formula & space group & system & theory & remark & result & lab value \\
\hline
ScTiZr6 & P-6m2 & - & DFT-r2SCAN & - & lattice constant a 6.437 Å; lattice constant c 5.069 Å; density 5.845 g/cm³; mean distance to the nearest neighbour 3.129 Å & - \\
Sc$_{2}$Sr$_{3}$O$_{6}$ & I4/mmm & under +2.25% shear between [100] and [001] & DFT-HSE06 & - & computed smallest direct gap 4.037 eV & - \\
ZnFeSr$_{2}$O$_{6}$ & Fm-3m & at p = 9 GPa & TM & - & reflectance at 589 nm 38.34 %; refractive index at 589 nm 3.546; extinction coefficient at 589 nm 1.529; refractive index at 193 nm 1.472; extinction coefficient at 193 nm 0.271 & - \\
Zn$_{2}$BeTe$_{2}$Se & Cm & - & PET-MAD-S 1.6 (machine-learned potential) & - & shear modulus (Hill average) 30.01 GPa; Young's modulus (Hill average) 75.81 GPa; Poisson's ratio (Hill average) 0.263; longitudinal speed of sound in a polycrystal 4.186 km/s; transverse speed of sound in a polycrystal 2.374 km/s; elastic Debye temperature 270.1 K & - \\
C$_{10}$H$_{24}$P$_{2}$O$_{4}$ & C2/m & under uniaxial strain of +2% in the [001] direction & rVV10 & doubtful & hole mass (harmonic mean over directions) 3.208 m_e & - \\
ZnLaMg$_{4}$ & Pmma & - & PET-OMAD-S (machine-learned potential) & - & formation energy -0.09 eV per atom & - \\
TaMoCo & I4mm & - & PBEsol+SOC & - & magnetic moment 0.44 μB per atom & - \\
Mn$_{2}$GeAl & P4/mmm & - & PBEsol+DMFT & - & largest lasting moment of a d shell in the paramagnet 1.255 μB; largest instantaneous moment of a d shell 2.236 μB; mass enhancement of the quasiparticles 2.563 & - \\
Co$_{3}$Fe$_{5}$ & I4/mmm & - & DFT-PBEsol & - & formation energy -0.03 eV per atom & - \\
Ca2SnO4 & Pbam & - & DFT-HSE06 & - & volume 13.1 Å³ per atom & volume 13.02 Å³/atom (diffraction) \\
Rh$_{3}$IrMo$_{8}$Nb$_{4}$ & Cm & - & SevenNet-0 (machine-learned potential) & - & volume 16.2 Å³ per atom & - \\
GeAl$_{2}$S$_{4}$ & C2/m & - & PET-MAD-S 1.6 (machine-learned potential) & - & formation energy -0.92 eV per atom & - \\
CrIBr$_{2}$ & C2 & spin-unpolarized & r2SCAN+rVV10 & - & energy relative to the ferromagnetic start 2330 meV per Cr atom & - \\
Ti$_{6}$Sc$_{2}$N & Fm-3m & under uniaxial strain of +3% in the [001] direction & DFT-r2SCAN & - & density 4.256 g/cm³; mean distance to the nearest neighbour 2.327 Å; shortest distance from Ti to its first shell of neighbours 2.126 Å; longest distance from Ti to its first shell of neighbours 2.198 Å; mean transverse strain -1.199 % & - \\
ordered Sc$_{0.25}$Al$_{0.75}$N & Amm2 & Amm2 ordering & DFT-HSE06 & - & volume 11.4 Å³ per atom & - \\
V$_{2}$TiHfSi$_{4}$ & Pmmm & - & DFT (LDA) & doubtful: it includes the strain energy of another functional's geometry & formation energy -0.42 eV per atom & - \\